First-principles data

We ran r2SCAN on GaInN<sub>2</sub> in P3m1, No. 156 and found that its computed widest gap in the density of states around E<sub>F</sub> is 0.541 eV and its computed energy gap between occupied and unoccupied states is 0.541 eV. As measured, In0.5Ga0.5N (alloy, wurtzite, P63mc) has a band gap of 1.75 eV (film, 295 K, optical absorption). When w-boron nitride in P6<sub>3</sub>mc, No. 186 is calculated with HSEsol, the computed widest gap in the density of states around E<sub>F</sub> is 6.457 eV and the computed energy gap between occupied and unoccupied states is 6.457 eV. As measured, BN (phase not stated) has a band gap of 6.4 eV (300 K, indirect). We ran rVV10 on GeSb<sub>2</sub>Se<sub>2</sub>Te<sub>2</sub> in R3m, No. 160 and found that its computed widest gap in the density of states around E<sub>F</sub> is 0.335 eV and its computed energy gap between occupied and unoccupied states is 0.335 eV. When Cl substituting for O in CsAgO in I4/mmm (1 in 12) is calculated with LDA, the computed widest gap in the density of states around E<sub>F</sub> is 1.307 eV and the computed energy gap between occupied and unoccupied states is 0.000 eV. We ran HSE03 on Mn at the Cu position in CuAuYLaO<sub>4</sub> in P-6m2, No. 187 (substitution level 1/6) and found that its computed widest gap in the density of states around E<sub>F</sub> is 0.863 eV, its computed energy gap between occupied and unoccupied states is 0.831 eV, its total spin moment m<sub>s</sub> of the cell is 4 μB and its maximum spin magnetic moment on a single atom is 3.335 μB. We ran HSE06@PBE on ZnMg<sub>3</sub>S<sub>2</sub>Te<sub>2</sub> in Cmm2, No. 35 and found that its computed widest gap in the density of states around E<sub>F</sub> is 2.251 eV and its computed energy gap between occupied and unoccupied states is 2.251 eV. We ran WC on In substituting for Cd in CdPtF6 in R-3 (1 in 4) and found that its computed widest gap in the density of states around E<sub>F</sub> is 1.235 eV and its computed energy gap between occupied and unoccupied states is 0.000 eV. When a neutral Zr interstitial in HZO in P-4m2, No. 115 (24 atoms per supercell) is calculated with GLLB-SC, the computed widest gap in the density of states around E<sub>F</sub> is 2.743 eV and the computed energy gap between occupied and unoccupied states is 1.722 eV. We ran HSE06 on a neutral Ar interstitial in Cu2ZnGeTe4 in I-4 (under +0.8% of biaxial strain in the (001) plane, 40-atom cell) and found that its computed widest gap in the density of states around E<sub>F</sub> is 0.759 eV and its computed energy gap between occupied and unoccupied states is 0.759 eV. When Ga<sub>2</sub>InYO<sub>6</sub> in R3, No. 146 is calculated with PBE, the computed widest gap in the density of states around E<sub>F</sub> is 2.188 eV and the computed energy gap between occupied and unoccupied states is 2.188 eV. We ran HSE06 on Ga<sub>4</sub>Se<sub>3</sub>S in Pm, No. 6 and found that its computed widest gap in the density of states around E<sub>F</sub> is 2.028 eV and its computed energy gap between occupied and unoccupied states is 2.028 eV. We ran HSEsol on Sn<sub>5</sub>SiGe<sub>6</sub> in P3m1, No. 156 and found that its computed widest gap in the density of states around E<sub>F</sub> is 0.417 eV and its computed energy gap between occupied and unoccupied states is 0.417 eV. When Cl at the S position (site 1 of 3) in SnGeS<sub>3</sub>Se in P1, No. 1 (substitution level 1/18) is calculated with LDA, the computed widest gap in the density of states around E<sub>F</sub> is 0.713 eV and the computed energy gap between occupied and unoccupied states is 0.269 eV. We ran revPBE on neutral Cu in an interstitial position in silicon carbide in P6<sub>3</sub>mc, No. 186 (+3.6% biaxial strain in the (0001) plane, 32-atom supercell) and found that its computed widest gap in the density of states around E<sub>F</sub> is 1.492 eV and its computed energy gap between occupied and unoccupied states is 0.000 eV. Experiment gives undoped SiC (4H, P63mc) a band gap of 3.26 eV (indirect). We ran PBE on a neutral Te-on-Se antisite (site 7 of 7) in W4Se7Te in Pm (24-atom cell) and found that its computed widest gap in the density of states around E<sub>F</sub> is 0.685 eV and its computed energy gap between occupied and unoccupied states is 0.685 eV. We ran PBE0@PBE on a neutral Te vacancy (site 2 of 3) in As2Sb2Se3Te3 in Cm (30-atom cell) and found that its computed widest gap in the density of states around E<sub>F</sub> is 0.864 eV and its computed energy gap between occupied and unoccupied states is 0.864 eV. When a neutral vacant Al site in spinel zinc thioaluminate (28 atoms per supercell) is calculated with PBEsol, the computed widest gap in the density of states around E<sub>F</sub> is 1.981 eV and the computed energy gap between occupied and unoccupied states is 0.000 eV. In the lab, undoped ZnAl2S4 (Fd-3m) shows a band gap of 3.5 eV (single crystal, 300 K, optical absorption edge). We ran HSE06@PBE on Li at the Na position in rock salt sodium fluoride (substitution level 1/16) and found that its computed widest gap in the density of states around E<sub>F</sub> is 8.517 eV and its computed energy gap between occupied and unoccupied states is 8.517 eV. When undoped NaF (Fm-3m) is measured, the optical gap is 10.71 eV. When neutral H in an interstitial position in TiZrHfGeO<sub>8</sub> in I-4, No. 82 (24 atoms per supercell) is calculated with PBEsol (remark: doubtful), the computed widest gap in the density of states around E<sub>F</sub> is 3.112 eV. When Ru substituting for Co in Hf2CoCuGe2 in R3m (1 in 4) is calculated with PBEsol, the computed widest gap in the density of states around E<sub>F</sub> is 0.611 eV and the computed energy gap between occupied and unoccupied states is 0.000 eV. We ran HSE06@PBE on K<sub>2</sub>O<sub>6</sub>BrCl in R3m, No. 160 and found that its computed widest gap in the density of states around E<sub>F</sub> is 5.922 eV and its computed energy gap between occupied and unoccupied states is 5.922 eV. We ran PBEsol on Sn<sub>4</sub>Se<sub>5</sub>S<sub>3</sub> in Cm, No. 8 and found that its computed widest gap in the density of states around E<sub>F</sub> is 0.248 eV and its computed energy gap between occupied and unoccupied states is 0.248 eV. When scandium aluminate in R3c, No. 161 is calculated with HSEsol, the computed widest gap in the density of states around E<sub>F</sub> is 6.564 eV and the computed energy gap between occupied and unoccupied states is 6.564 eV. We ran PW91 on a neutral O interstitial in silicon dioxide in Pna2<sub>1</sub>, No. 33 (24 atoms per supercell) and found that its computed widest gap in the density of states around E<sub>F</sub> is 4.418 eV and its computed energy gap between occupied and unoccupied states is 4.418 eV. Experiment gives undoped SiO2 (quartz, P3121) a band gap of 9.0 eV (approximate). We ran PBEsol on a neutral vacant Ga site in GaInPAs in R3m, No. 160 (28 atoms per supercell) and found that its computed widest gap in the density of states around E<sub>F</sub> is 0.434 eV and its computed energy gap between occupied and unoccupied states is 0.000 eV. When Ge substituting for Al (site 2 of 4) in GaAl2N3 in Cm (1 in 8) is calculated with LDA, the computed widest gap in the density of states around E<sub>F</sub> is 2.609 eV and the computed energy gap between occupied and unoccupied states is 0.000 eV. Measurements on GaAl2N3 (alloy, P63mc) find a band gap of 4.87 eV (film, optical transmittance and reflectance). We ran PBE on Sb at the Mo position in InMo<sub>3</sub>Se<sub>3</sub> in P6<sub>3</sub>/m, No. 176 (substitution level 1/12) and found that its computed widest gap in the density of states around E<sub>F</sub> is 0.377 eV and its computed energy gap between occupied and unoccupied states is 0.000 eV. In the lab, undoped InMo3Se3 (P63/m) shows a band gap of 0 eV (a metal, no gap). When Sb at the Si position in orthorhombic magnesium silicon nitride (25% Sb-doped) is calculated with PBEsol, the computed widest gap in the density of states around E<sub>F</sub> is 2.000 eV and the computed energy gap between occupied and unoccupied states is 0.000 eV. In the lab, undoped MgSiN2 (Pna21) shows a band gap of 5.6 eV (X-ray emission and absorption). When Ga at the Zn position (site 2 of 2) in ZnMgO<sub>2</sub> in P3m1, No. 156 (12.5% Ga-doped) is calculated with PBE, the computed widest gap in the density of states around E<sub>F</sub> is 1.443 eV and the computed energy gap between occupied and unoccupied states is 0.000 eV. Measurements on Mg0.5Zn0.5O (alloy) find a band gap of 4.5 eV (film). When SnSi5C6 in P3m1 is calculated with PBE, the computed widest gap in the density of states around E<sub>F</sub> is 0.653 eV and the computed energy gap between occupied and unoccupied states is 0.653 eV. When a neutral vacant Te site (site 5 of 5) in GaCsTe<sub>2</sub> in C2/c, No. 15 (32 atoms per supercell) is calculated with PBE0, the computed widest gap in the density of states around E<sub>F</sub> is 2.308 eV and the computed energy gap between occupied and unoccupied states is 2.308 eV. When C at the N position in germanium(IV) nitride in I-43d, No. 220 (substitution level 1/16) is calculated with HSE06@PBE, the computed widest gap in the density of states around E<sub>F</sub> is 2.171 eV, the computed energy gap between occupied and unoccupied states is 2.171 eV, the total spin moment m<sub>s</sub> of the cell is 1 μB and the maximum spin magnetic moment on a single atom is 0.237 μB.